C₄H₃BrN₂ (space group P2₁/c) was studied in r2SCAN+D3(BJ) (remark: without LO-TO splitting), where its highest phonon wavenumber at q = 0 (without LO–TO splitting) equals 3169 1/cm.
CaSbO3 (space group C2/m) was studied in hybrid DFT (HSE06), where its formation energy per atom equals -2.05 eV per atom.
C₁₄H₈Se₂ (space group P2₁/c) (on the lattice of C14H8S2) was studied in rVV10, where its me* equals 1.89 m_0.
Within AM05, CaIn₂SrCl₆ (space group R3) is found to have a calculated min. direct gap of 3.912 eV.
Within vdW-DF-C09, Zr2Si (space group I4/mcm) (-1.2% uniaxial strain along [110]) is found to have a mean density of states in a window of roughly ±0.2 eV centred on EF of 0.554 states/eV per atom.
When Mn2O3 (Ia-3) is measured, the volume is 10.44 Å³/atom (diffraction). post-perovskite Mn₂O₃ was studied in DFT (PBEsol), where its volume per atom equals 9.1 Å3/atom.
Co₂Ag₃Cu₃ (space group Amm2) was studied in EAM (force field), where its volume per atom equals 13.9 Å3/atom.
CaNi₂Pd₂Al₆ (space group Amm2) was studied in DFT (PBEsol) (remark: without LO-TO splitting), where its highest phonon wavenumber at q = 0 (without LO–TO splitting) equals 345 1/cm.
Within SOGGA, Ta₄Pd₃Pt (space group Fmm2) is found to have a mean density of states in a window of roughly ±0.2 eV centred on EF of 0.907 states/eV per atom.
BaAgAuSiTe3Se (space group P1) was studied in hybrid DFT (HSE06), where its calculated band gap equals 0.94 eV.
CoPd4Ga5 (space group P4/mmm) was studied in DFT (PBEsol), where its volume per atom equals 13.8 Å3/atom.
C₆H₁₄N₄O₆ (space group P2₁/c) (+4.5% biaxial strain in the (100) plane, other dimensions held) was studied in rVV10 (remark: doubtful), where its hole effective mass (harmonic mean over directions) equals 7.501 m_0.
MgMoO₄ (space group I4₁/a) was studied in hybrid DFT (HSE06), where its me* equals 1.19 m_0.
Within PET-OMat-S (machine-learned potential), MoMnFeZn (space group F-43m) is found to have a polycrystalline longitudinal sound velocity of 5.880 km/s, a vt (polycrystal) of 3.000 km/s and a Debye temperature from elastic constants of 430.9 K.
Hf₄MoWPb₂ (space group P4/mmm) (+1% biaxial strain in the (100) plane) was studied in rMS-RPBEl, where its mean density of states in a window of roughly ±0.2 eV centred on EF equals 0.497 states/eV per atom.
Sr₄TiRuO₈ (space group Cmmm) was studied in PBEsol+DMFT, where its largest lasting magnetic moment of any d shell in the paramagnetic regime equals 1.655 Bohr magnetons and its instantaneous d-shell moment (maximum over sites) equals 2.025 Bohr magnetons.
InGa₄PAs₄ (space group R3m) was studied in DFT (r2SCAN), where its volume per atom equals 23.4 Å3/atom.
Within DFT (PBEsol), Mg3MnO4 (space group Pmmm) (+1.6% biaxial strain in the (010) plane) is found to have a lattice constant a of 3.048 Å, a b of 4.206 Å, a unit cell dimension c of 6.149 Å, a calculated density of 4.041 g/cm3, a nearest-neighbor distance averaged over all atoms of 2.104 Å and a shortest center-to-vertex distance in the Mn coordination polyhedron of 2.103 Å.
SnGe₇SeTe₇ (space group Cm) was studied in PET-OMat-S (machine-learned potential), where its volume per atom equals 28.6 Å3/atom.
Within DFT (PBEsol), Ti₂InN MAX phase (+3% biaxial strain in the (0001) plane, other dimensions held) is found to have a mean density of states in a window of roughly ±0.2 eV centred on EF of 0.577 states/eV per atom, a strain energy Es of 20.25 meV/atom and an average in-plane stress (tensile positive) of 7.668 GPa.
BAl₂P₂As (space group P3m1) was studied in WC (remark: doubtful), where its me* equals 0.18 m_0.
MgPb₄SSe₄ (space group I4/m) was studied in HLE17, where its me* equals 0.27 m_0.
NdScSb (space group I4/mmm) was studied in DFT (PBEsol), where its formation energy per atom equals -0.89 eV per atom.
C18H12Br4 (space group P-1) was studied in DSH (remark: doubtful: the k-mesh, or the interpolation on it, may be too coarse), where its calculated min. direct gap equals 2.433 eV.